At the SevenNet-0 (machine-learned potential) level, trinickel aluminide (P-3m1, #164) shows a volume of 11.7 Å^3/atom. According to DFT-PBEsol, wurtzite gallium(III) phosphide (P63mc, #186) (-2.4% uniaxial strain along [0001]) has a strain energy of 6.773 meV per atom and an axial stress under uniaxial loading (tensile positive) of -4.409 GPa. At the DFT (LDA) level, SnSi2O6 (C2, #5) (at 8 GPa) shows a volume of 10.8 Å^3/atom. According to r²SCAN+D3(BJ), Mo3ReS4Se4 (Pm, #6) (+2.4% biaxial strain in the (001) plane) has an electronic DOS in a window of about ±0.4 eV centered on the Fermi energy of 0.260 states/eV per atom, a strain energy of 11.76 meV per atom and a direction-averaged in-plane stress σ_ip (positive for tension) of 4.077 GPa. At the PET-MAD-S 1.6 (machine-learned potential) level, Zn2C (Fm-3m, #225) shows a B_0 of 151 GPa. According to MACE-MPA-0 (machine-learned potential), Cu2InScO4 (P2/m, #10) has a lowest Γ-point phonon frequency excluding acoustic modes (imaginary reported as negative) of 69.02 cm⁻¹. At the DFT-PBE level, K2AgAlCl6 (Fm-3m, #225) shows a B_0 of 29 GPa. According to DFT (LDA), black arsenic has an electronic DOS in a window of about ±0.4 eV centered on the Fermi energy of 0.133 states/eV per atom. At the DFT-PBEsol level, cubic BaZrO3 (Pm-3m) (+1% biaxial strain in the (111) plane) shows a strain energy of 2.801 meV per atom and a direction-averaged in-plane stress σ_ip (positive for tension) of 2.998 GPa. According to DFT-r2SCAN, Fe3Co3Pt2 (Pmmm, #47) has a magnetic moment of 1.88 μ_B/atom. According to DFT-PBE, SnPt3SSe7 (P3m1, #156) (+2.4% biaxial strain in the (0001) plane) has an electronic DOS in a window of about ±0.4 eV centered on the Fermi energy of 0.232 states/eV per atom. Experimentally, LiMgPtSn (F-43m) has a volume of 16.36 Å³/atom (diffraction). According to revPBE, LiMgPtSn (F-43m, #216) has a volume of 17.5 Å^3/atom.